When Al₄PN₃ (P4̄3m) is calculated with PBE+D3(BJ), the volume per atom is 12.6 Å^3/atom.

Measurements on NiCO3 (R-3c) find a volume of 9.05 Å³/atom (diffraction). When gaspéite (nickel(II) carbonate) (AFM, alternating (0001) planes) is calculated with DFT (PBE), the volume per atom is 9.2 Å^3/atom.

We ran DFT (r2SCAN) on Mg₂STe (R3m) and found that its volume per atom is 27.8 Å^3/atom.

When HfZrTi₂S₈ (Cmm2) (under biaxial strain of +1% in the (001) plane) is calculated with GFN1-xTB (tight binding), the volume per atom is 20.6 Å^3/atom.

We ran DFT (PBEsol) on Al₂NP (P3m1) (P = 5 GPa) and found that its volume per atom is 14.4 Å^3/atom.

When HfW2TiO8 (Cmmm) (-0.5% uniaxial strain along [001]) is calculated with SevenNet-l3i5 (machine-learned potential) (remark: doubtful: it relaxed to a cell whose proportions differ from the given one's by over 8%), the volume per atom is 12.0 Å^3/atom.

We ran DFT (PBE) on SiGe (P2/c) and found that its volume per atom is 17.3 Å^3/atom.

When SnMoS₄ (P6̄m2) (under biaxial strain of +1.2% in the (0001) plane) is calculated with r2SCAN+rVV10, the volume per atom is 20.5 Å^3/atom.

When LaAu₃SiAl (P2/m) (-3% [100] uniaxial strain) is calculated with DFT (PBE), the volume per atom is 19.9 Å^3/atom.

Experiment gives unstrained BiTe (Fm-3m) a volume of 33.85 Å³/atom (diffraction). When bismuth monotelluride (Fm3̄m) (under biaxial strain of +1% in the (110) plane) is calculated with DFT (LDA), the volume per atom is 32.7 Å^3/atom.

We ran r2SCAN+rVV10 on SnGeO₂ (I4mm) and found that its volume per atom is 15.4 Å^3/atom.

In the lab, GaAs (F-43m) shows a volume of 22.59 Å³/atom (diffraction). When cubic gallium(III) arsenide is calculated with DFT (PBE), the volume per atom is 24.0 Å^3/atom.